[optB88-vdW] C2LuNi (space group Amm2, orthorhombic): a = 3.456 Å, b lattice parameter = 4.481 Å, lattice parameter c = 5.972 Å [measured: a = 3.45, b = 4.479, c = 5.986 Å (295 K, powder X-ray diffraction, on the paper's own axes)]
[PBEsol] BST50 (BaSrTi2O6) (space group Fm-3m, cubic): a = 7.867 Å
[HSE06, corrected for spin-orbit coupling] Li2O6TeW (space group P21/c, monoclinic): calculated VBM–CBM gap = 4.83 eV
[PBEsol] CeRhIn5 (space group P4/mmm): average volume per atom = 22.7 Å³ per atom
[HSE06] HoIr (space group Pm-3m, cubic): average volume per atom = 19.4 Å³ per atom [measured: volume 19.36 Å³/atom (diffraction)]
[LAK] AuLaSb2 (space group P4/nmm, tetragonal): a = 4.538 Å, lattice parameter c = 10.897 Å [measured: a = 4.436, c = 10.432 Å (diffraction)]
[revTPSS] CaO3Pt (space group Cmcm, orthorhombic): B0 = 160 GPa
[PBEsol, Reuss's bound at 300 K, on the crystal relaxed again in that] lithium fluoride (LiF) (space group Fm-3m, cubic): B0 = 61 GPa [measured: bulk modulus 67.1 GPa (NaCl structure, 298 K, adiabatic)]
[LDA] AsCu4KS4 (space group P21, monoclinic): average volume per atom = 17.9 Å³ per atom [measured: volume 19.65 Å³/atom (293 K, diffraction)]
[BLYP] δ′-LiAl3 (space group Pm-3m): B0 = 51 GPa
[optB88-vdW] spinel cobalt(II,III) oxide: B0 = 212 GPa [measured: bulk modulus 190.5 GPa (polycrystal, 295 K, resonant ultrasound spectroscopy)]
[r2SCAN] sodium bromate (NaBrO3) (space group P213, cubic): elastic modulus C44 = 17.2 GPa, elastic modulus C66 = 17.2 GPa [measured: C44 15.1 GPa (298 K, ultrasonic pulse superposition)]
[r2SCAN] bunsenite (nickel oxide): average volume per atom = 9.0 Å³ per atom [measured: volume 9.11 Å³/atom (diffraction)]
[PBEsol] zinc-blende gallium phosphide (space group F-43m, cubic), on the r2SCAN structure (remark: on the structure from r²SCAN): ion-clamped dielectric constant = 10.7 [measured: electronic permittivity 9.04 (zincblende)]
[RPBE] hausmannite (manganese(II,III) oxide): B0 = 99 GPa [measured: bulk modulus 137 GPa (hausmannite, powder, isothermal, K' assumed 4, diamond anvil cell XRD)]
[r2SCAN] InRbS2 (space group C2/c, monoclinic): energy of cohesion = 3.43 eV/atom
[rev-vdW-DF2] zircon-type scandium phosphate: a = 6.601 Å, lattice parameter c = 5.817 Å [measured: a = 6.589, c = 5.806 Å (pretulite)]
[r2SCAN with its own U and V] Na7Co2O6 (space group C2/c), on the r2SCAN structure: calculated VBM–CBM gap = 1.33 eV
[G0W0 from r2SCAN] cesium silver bismuth chloride double perovskite (space group Fm-3m, cubic), on the r2SCAN+rVV10 structure: calculated VBM–CBM gap = 3.44 eV [measured: optical gap 2.61 eV (UV-vis absorption)]
[r2SCAN] diopside (CaMgSi2O6) (space group C2/c), on the r2SCAN+D4 structure: ion-clamped dielectric constant = 2.86
[PBEsol] Mn5Si3-type Zr5Si3 (space group P63/mcm): average volume per atom = 18.8 Å³ per atom [measured: volume 18.71 Å³/atom (diffraction)]
[HSEsol] gamma-silver iodide: average volume per atom = 34.3 Å³ per atom [measured: volume 34.31 Å³/atom (diffraction)]
[LC-ωPBE] chalcopyrite manganese germanium diarsenide, on the r2SCAN structure: calculated smallest direct gap = 6.24 eV
[BLYP] AuSi3Sr (space group I4mm, tetragonal): a = 4.552 Å, lattice parameter c = 10.171 Å [measured: a = 4.409, c = 9.947 Å]